Calculated properties

Task: estimate the PBEsol result for SrCaGe₂Se₄ in P2/m, #10 (+1.2% (001) biaxial strain).
Answer: average volume per atom 25.1 Å³/atom

Q: What does r2SCAN give for Si₂GeSn in R3m, #160 (pressure: 2 GPa)?
A: The cell parameter a is 4.037 Å, the unit-cell parameter c is 19.98 Å, the mass density is 4.373 g/cc, the ⟨dNN⟩ is 2.429 Å, the shortest Ge nearest-neighbour distance is 2.371 Å and the longest Ge bond length in the first coordination shell is 2.543 Å.

Q: What does PBEsol give for LaCo2Si2 in I4/mmm (on the lattice of LaOs2Si2)?
A: The direction-averaged resistivity scaling figure of merit (ρ0λ) is 12.39 10⁻¹⁶ Ω m², the bulk resistivity × MFP, basal plane is 13.57 10⁻¹⁶ Ω m² and the ρλ along the c-axis is 10.57 10⁻¹⁶ Ω m².

Task: estimate the sX-LDA result for PtSSe in P-3m1, #164 (remark: doubtful: the gap is so narrow that the bands may be crossed or inverted).
Answer: calculated minimum direct band gap 0.730 eV

Q: What does rVV10 give for Hf₂Ti₂SSe₇ in P3m1, #156?
A: The frequency of the lowest Γ-point optical mode (negative values denote imaginary frequencies) is 16.62 cm⁻¹.

Q: What does OFR2 give for TiRuNi₂ in P4/mmm, #123?
A: The formation energy from the elements is -0.38 eV per atom.

Task: estimate the HSE06 result for CaZrGeO₅ in C2/c, #15 (-1.6% (001) biaxial strain).
Answer: calculated minimum direct band gap 5.806 eV

Task: estimate the r2SCAN result for CdIn₂SiO₆ in R-3, #148.
Answer: εs 14.3

Q: What does AM05 give for YSH in P-6m2, #187 (+1.6% (11-20) biaxial strain)?
A: The ΔE vs. the undeformed cell is 4.937 meV per atom and the ⟨σ∥⟩ (tension positive) is 3.332 GPa.

Task: estimate the r2SCAN result for ZrRhPt in P63/mmc.
Answer: mass density 13.04 g/cc, ⟨dNN⟩ 2.673 Å, cell parameter a 4.549 Å, unit-cell parameter c 5.530 Å and average of the 11 shortest interatomic distances from the Zr site 2.838 Å

Task: estimate the r2SCAN result for VCo₃Ga₂ in P4/mmm, #123.
Answer: frequency of the lowest Γ-point optical mode (negative values denote imaginary frequencies) 114.2 cm⁻¹

Task: estimate the PBEsol result for CuAg4Sn in C2/m.
Answer: frequency of the lowest Γ-point optical mode (negative values denote imaginary frequencies) 45.74 cm⁻¹

Task: estimate the r2SCAN result for Pb₃Sn₃S₄Se₂ in P3m1, #156 (remark: doubtful: the gap is so narrow that the bands may be crossed or inverted).
Answer: calculated energy gap 0.04 eV

Q: What does r2SCAN give for Ga₂AlN₃ in P3m1, #156?
A: The calculated minimum direct band gap is 2.782 eV.
Experimentally, Ga2AlN3 (alloy, P63mc) has a band gap of 4.09 eV (film, photoluminescence peak).

Q: What does GW (G0W0 from HSE06) give for BaZnOSe in P6₃mc, #186?
A: The calculated energy gap is 3.75 eV.

Task: estimate the PBEsol result for CsBa2TaO5 in Immm.
Answer: frequency of the lowest Γ-point optical mode (negative values denote imaginary frequencies) 59.46 cm⁻¹, one-third of the trace of the high-frequency dielectric tensor 4.370 and directionally averaged long-wavelength refractive index 2.090

Task: estimate the r2SCAN result for Mg3SnO in Pm-3m.
Answer: mass density 4.203 g/cc, ⟨dNN⟩ 2.353 Å, cell parameter a 4.345 Å and average of the 12 shortest interatomic distances from the Sn site 3.072 Å

Task: estimate the rigid-ion Morse (force field) result for rock-salt SrO in Fm-3m (+0.5% uniaxial strain along [110]).
Answer: average volume per atom 17.1 Å³/atom
Experiment gives unstrained SrO (Fm-3m) a volume of 17.18 Å³/atom (diffraction).

Task: estimate the r2SCAN result for Ru₂ZnAl₃ in Cmmm, #65.
Answer: density of states N(E) averaged over approximately EF ± 0.2 eV 0.340 states/eV per atom, free-carrier plasma energy averaged over all directions 4.645 eV and direction-averaged resistivity scaling figure of merit (ρ0λ) 14.04 10⁻¹⁶ Ω m²

Q: What does r2SCAN give for Mg₃PtSi₃Ge₂ in P-62m, #189 (in the Mg₃PtGa₃Ge₂ lattice)?
A: The ⟨dNN⟩ is 2.634 Å and the average of the 12 shortest interatomic distances from the Si site is 2.888 Å.

Q: What does PBEsol+D3(BJ)+U give for MgHg₂Zn₂Se₅ in Imm2, #44?
A: The calculated minimum direct band gap is 0.330 eV.

Task: estimate the PBEsol result for MgSc₂Co₂ in Immm, #71 (pressure: 1.5 GPa).
Answer: average volume per atom 16.0 Å³/atom

Task: estimate the LDA result for Y₂RuCo₃ in R-3m, #166 (in the Sc₂RuCo₃ lattice).
Answer: calculated energy gap 0.00 eV

Q: What does r2SCAN give for Y₆NbS₁₂ in R-3, #148?
A: The mass density is 3.764 g/cc, the ⟨dNN⟩ is 2.591 Å, the cell parameter a is 11.74 Å, the unit-cell parameter c is 11.21 Å and the mean first-shell distance at the S site is 2.694 Å.

Task: estimate the PET-MAD-S 1.6 (machine-learned potential) result for BaScS₂F in P4/mmm, #123.
Answer: elastic modulus C44 40.70 GPa, VRH Poisson's ratio 0.229, longitudinal sound speed in the polycrystalline material 5.817 km/s, vt (polycrystal) 3.447 km/s and Debye temperature (elastic) 407.3 K

Q: What does PBEsol give for Sr₂CaCu in P4mm, #99 (in the Sr₂CaAu lattice)?
A: The intrinsic resistivity at 300 K is 26.0 μΩ cm.

Q: What does r2SCAN give for Sn₂Bi₂Te₅ in Cm, #8?
A: The Te–neighbour distance averaged over the 4 closest atoms is 3.132 Å.

Q: What does vdW-DF-cx give for trititanium tetranitride in R-3m, #166 (remark: doubtful: it includes the strain energy of another functional's geometry)?
A: The formation energy from the elements is -1.48 eV per atom.

Q: What does r2SCAN give for ZnScSe₂ in P4/mmm, #123?
A: The intrinsic resistivity at 300 K is 26.0 μΩ cm.

Q: What does PBEsol give for SrNiCuSi in P6₃mc, #186?
A: The frequency of the lowest Γ-point optical mode (negative values denote imaginary frequencies) is 49.18 cm⁻¹, the phonon-limited basal-plane resistivity at room temperature is 8.618 μΩ cm, the phonon-limited electrical resistivity ρc at room temperature is 100.2 μΩ cm, the electron-phonon coupling constant λ is 0.281 and the electron mean free path at room temperature is 10.63 nm.

Q: What does PET-MAD-S 1.6 (machine-learned potential) give for Na₂InLaIBr₅ in P1, #1 (remark: without LO-TO splitting)?
A: The highest phonon wavenumber at q = 0 (without LO–TO splitting) is 164 cm⁻¹.

Task: estimate the r2SCAN+SOC result for WZrTa2Ge2 in I4mm (on the lattice of HfZrTa2Ge2).
Answer: density of states N(E) averaged over approximately EF ± 0.2 eV 0.546 states/eV per atom